With r2SCAN, we obtain for LuGeTe (space group P4/nmm, tetragonal) a N(E) within ~0.2 eV of EF of 0.426 states/eV per atom. With r2SCAN, we obtain for Nb2Ti2CN3 (space group P2/m) a theoretical energy band gap of 0.00 eV. Calculations on TlAsTe2 (space group R3m) with HSE06 yield a theoretical Eg^dir of 0.723 eV. With r2SCAN+D3(BJ), we obtain for NiSe₂ (space group P3̄m1, trigonal) a min. optical phonon freq. at Γ (imag. as negative) of 134.8 cm-1. Calculations on Sc₂YN₃ (space group Immm, orthorhombic) with LDA yield a min. optical phonon freq. at Γ (imag. as negative) of 150.2 cm-1. Calculations on Cu₂InN (space group R3̄m, rhombohedral) with SevenNet-l3i5 (machine-learned potential) yield a min. optical phonon freq. at Γ (imag. as negative) of 70.74 cm-1. Calculations on ZrTaMo₃ (space group Fmm2, orthorhombic) with SCAN+rVV10 yield a N(E) within ~0.4 eV of EF of 0.785 states/eV per atom. With r2SCAN, we obtain for PdP2O6 (space group Pmna) an atomic volume of 13.6 Å³/atom. Measurements on it find a volume of 13.41 Å³/atom (diffraction). Calculations on Ti2TaIr (space group P42/mmc) with PET-MAD-S 1.6 (machine-learned potential) yield a G_Hill of 64.23 GPa, a Young's modulus E in the Hill approximation of 171.1 GPa, a single-crystal elastic constant C11 of 251.6 GPa, a single-crystal elastic constant C12 of 144.0 GPa, a single-crystal elastic constant C13 of 111.1 GPa and a single-crystal elastic constant C33 of 293.1 GPa. Calculations on LaZnGe2Si (space group I4mm) with MACE-MPA-0 (machine-learned potential) yield a min. optical phonon freq. at Γ (imag. as negative) of 49.12 cm-1. Calculations on HgSe (space group Pnma, orthorhombic) with rVV10 (remark: doubtful: the gap is so narrow that the bands may be crossed or inverted) yield a theoretical Eg^dir of 0.095 eV. Experiment gives HgSe (F-43m) a band gap of 0.0 eV (zero-gap material). With LDA (VWN)+SOC, we obtain for cubic Pt₃Al (-1.5% uniaxial strain along [111]) a N(E) within ~0.2 eV of EF of 0.641 states/eV per atom and a mean Fermi speed of 3.552 10⁵ m/s. Calculations on Sc₃Pt₂Al (space group Immm, orthorhombic) (-3% biaxial strain in the (001) plane, other dimensions held) with MACE-MPA-0 (machine-learned potential) (remark: without LO-TO splitting) yield an ω_max(Γ) of 387 cm-1. With r2SCAN, we obtain for B1 CaO (-3% uniaxial strain along [110]) an atomic volume of 13.7 Å³/atom. In experiments on unstrained CaO (Fm-3m), the volume is 13.95 Å³/atom (298 K, diffraction). With PBEsol, we obtain for Ta₂V₃CN₄ (space group P3m1, trigonal) a ΔEf of -1.08 eV/atom. Calculations on MoAlOCl4 (space group C2) (on the lattice of MoTlOCl4) with r2SCAN+rVV10 yield a N(E) within ~0.2 eV of EF of 0.079 states/eV per atom, a spin polarisation near the Fermi level of 100 % and a maximum site-projected spin moment of 1.906 μ_B.